DFT results

Q: What does HISS give for AlNi2Pd [P4/mmm] (uniaxial strain ∥ [001]: -0.5%) (remark: doubtful: the cell isn't fully relaxed)?
A: The calculated band-gap energy is 0.0 eV.

Q: What does HSE06 give for Al4Ti2Zr [I4/mmm]?
A: The V/N is 17 A^3/atom.

Task: estimate the r2SCAN result for TaHf3C4 [Pm-3m].
Answer: near-Fermi-level density of states (DOS, window half-width ≈ 0.2 eV) 0.176 states/eV per atom

Q: What does HSE06 give for LaP2Zn2 [I4/mmm]?
A: The lowest Γ-point phonon frequency excluding acoustic modes (imaginary reported as negative) is 84.85 cm^-1.

Q: What does r2SCAN give for cadmium diphosphide [Pna21] (uniaxial strain ∥ [010]: -1%)?
A: The static dielectric constant κ is 11.

Task: estimate the LDA result for silver thioaluminate [C2] (lattice parameters set to AuAlS2 values).
Answer: calculated minimum vertical band gap 1.367 eV
In experiments on AgAlS2 (I-42d), the band gap is 3.19 eV (the energy of the direct band-edge exciton, at 300 K, by thermoreflectance spectroscopy, on a single crystal).

Q: What does rVV10 give for AlMn2Pd9 [P-3m1] (remark: doubtful: it includes the strain energy of another functional's geometry)?
A: The mixing energy relative to MnPd3 and AlPd3 in the Pm-3m structure is -2.816 meV/atom.

Q: What does TPSS give for TaTiNb4Si4 [P4/m] (-0.5% biaxial strain in the (001) plane)?
A: The near-Fermi-level density of states (DOS, window half-width ≈ 0.2 eV) is 0.538 states/eV per atom.